Computed values

RbInSe₂ (R3̄m); GGA-PBEsol; lowest zone-center optical phonon frequency (negative if imaginary): 64.60 1/cm
ordered SrTe₀.₂₅S₀.₇₅ (Pm3̄m); PET-OMAD-S (machine-learned potential); mean atomic volume: 29.2 Å³/atom
zinc-blende ZnO, -2% axial strain in the [001] direction; GGA-PBEsol; calculated density: 5.750 g/cm3; average distance from each atom to its closest neighbor: 1.969 angstrom; minimum first-shell distance around Zn: 1.969 angstrom; maximum first-shell bond length around zinc: 1.969 angstrom; average lateral strain: 0.885 % [experiment: unstrained ZnO (wurtzite, P63mc): density = 5.67 g/cm³ (300 K)]
epsilon-Ti2N (P42/mnm), +1.6% uniaxial strain along [110]; GFN1-xTB (tight binding); mean atomic volume: 12.3 Å³/atom [experiment: unstrained Ti2N (P42/mnm): volume = 12.37 Å³/atom (diffraction)]
rock-salt TaC (Fm-3m); GGA-PBEsol; electronic DOS in a window of about ±0.2 eV centered on the Fermi energy: 0.312 states/eV per atom; Fermi-surface average of vF: 9.634 10⁵ m/s; VRH shear modulus G: 229.0 GPa; E_Hill: 563.0 GPa; elastic stiffness constant C11: 775.4 GPa; elastic stiffness constant C12: 131.6 GPa [experiment: shear modulus = 220 GPa (B1, 300 K), Young's modulus = 560 GPa, C11 = 595 GPa (B1, single crystal, ultrasonics), C12 = 150 GPa (B1, single crystal, neutron data)]
YCo₂B₂ (I4/mmm); PET-OMAD-S (machine-learned potential); mean atomic volume: 11.4 Å³/atom [experiment: volume = 11.84 Å³/atom (diffraction)]
PdS (P42/mmc); PET-OMAD-S (machine-learned potential); elastic stiffness constant C44: 13.61 GPa; νH: 0.420; aggregate compressional wave velocity VP: 4.538 km/s; vt (polycrystal): 1.689 km/s; elastic Debye temperature θD: 216.4 K
Ta (Im-3m), +2% biaxial strain in the (001) plane; GGA-PBEsol; calculated band gap: 0.00 eV [experiment: unstrained Ta (Im-3m): band gap = 0 eV (a metal, no gap)]
Ti₃Ni₂ (P3̄m1); r²SCAN (remark: doubtful); VRH shear modulus G: 38.24 GPa; E_Hill: 104.9 GPa; elastic stiffness constant C11: 197.4 GPa; elastic stiffness constant C12: 113.4 GPa; elastic stiffness constant C13: 106.6 GPa; elastic stiffness constant C33: 185.0 GPa
ordered Ge₀.₇₅Si₀.₂₅ (P3m1); PBE+D3(BJ) (remark: doubtful: the gap is so narrow that the bands may be crossed or inverted); calculated direct band gap: 0.018 eV
body-centered cubic Na, +6.75% [110]/[001] shear strain; GGA-PBEsol; electronic DOS in a window of about ±0.2 eV centered on the Fermi energy: 0.460 states/eV per atom; Fermi-surface average of vF: 10.67 10⁵ m/s; direction-averaged Drude plasma frequency: 6.040 eV; ρ × λ (directional average): 13.93 10⁻¹⁶ Ω m²; E_strain: 1.983 meV atom⁻¹; τ: 0.361 GPa [experiment: unstrained Na (Im-3m): plasma energy = 5.91 eV (from optical plasma edge, core polarisation neglected)]
Pt (Fm-3m); GGA-PBE; electronic DOS in a window of about ±0.2 eV centered on the Fermi energy: 1.886 states/eV per atom; Fermi-surface average of vF: 4.046 10⁵ m/s; VRH shear modulus G: 55.07 GPa; E_Hill: 153.9 GPa; elastic stiffness constant C11: 309.1 GPa; elastic stiffness constant C12: 221.2 GPa [experiment: shear modulus = 63.12 GPa (298 K, quasi-isotropic), Young's modulus = 171 GPa (298 K, commercially pure), C11 = 346.7 GPa (fcc, 298 K), C12 = 254 GPa (extrapolated to 0 K)]
B2 RuAl; RPBE; electronic DOS in a window of about ±0.4 eV centered on the Fermi energy: 0.746 states/eV per atom
alpha-MoB₂ (P6/mmm), pressure: 20 GPa; GGA-PBE; calculated band gap: 0.00 eV [experiment: MoB2 (hexagonal, P6/mmm) at ambient pressure: band gap = 0 eV (metallic, no gap)]
antiperovskite Sc₃InN; LDA; mean atomic volume: 16.6 Å³/atom [experiment: volume = 17.60 Å³/atom (diffraction)]
Mo₃Ag (Pm3̄m); GGA-PBEsol; mean atomic volume: 15.4 Å³/atom
Li₂PdO₂ (Immm), -1.5% axial strain in the [010] direction; MACE-MPA-0 (machine-learned potential); mean atomic volume: 10.7 Å³/atom [experiment: unstrained Li2PdO2 (Immm): volume = 10.41 Å³/atom (diffraction)]
zinc-blende BeSe, -2.4% axial strain in the [110] direction; B3LYP; calculated band gap: 3.90 eV [experiment: unstrained BeSe (adamantine, F-43m): band gap = 4.3 eV (300 K)]
CaCdO₂ (P4/mmm); GGA-PBEsol; calculated density: 5.767 g/cm3; average distance from each atom to its closest neighbor: 2.364 angstrom; average distance from Cd to its 6 nearest neighbors: 2.368 angstrom; average distance from Ca to its 6 nearest neighbors: 2.368 angstrom
TiSb₂ (I4/mcm), (001)-plane biaxial strain: +1.5%; rev-vdW-DF2 (remark: doubtful); electronic DOS in a window of about ±0.2 eV centered on the Fermi energy: 0.299 states/eV per atom
ZrGeC₂ (P3m1); GGA-PBEsol (remark: doubtful); hole effective mass mh* harmonically averaged over directions: 0.845 m0
tetragonal Pt₂Si, pressure: 5 GPa; r²SCAN; a: 3.926 angstrom; c: 5.899 angstrom; calculated density: 15.28 g/cm3; average distance from each atom to its closest neighbor: 2.455 angstrom; minimum first-shell distance around Si: 2.455 angstrom; maximum first-shell bond length around silicon: 2.455 angstrom [experiment: Pt2Si (tetragonal, I4/mmm) at ambient pressure: a = 3.93, c = 5.91 Å; Pt2Si (α, ZrH2 type, I4/mmm) at ambient pressure: density = 15.196 g/cm³ (at 34 at.% Si, X-ray density)]
RbLiSe (P4/nmm), on the lattice of RbLiS; r²SCAN (remark: doubtful); average electron effective mass: 0.58 m0
BeTe (F-43m), +3.6% biaxial strain in the (110) plane; GW (G₀W₀@PBE); calculated band gap: 2.58 eV [experiment: unstrained BeTe (zinc blende, F-43m): band gap = 2.8 eV (300 K, indirect, optical reflection)]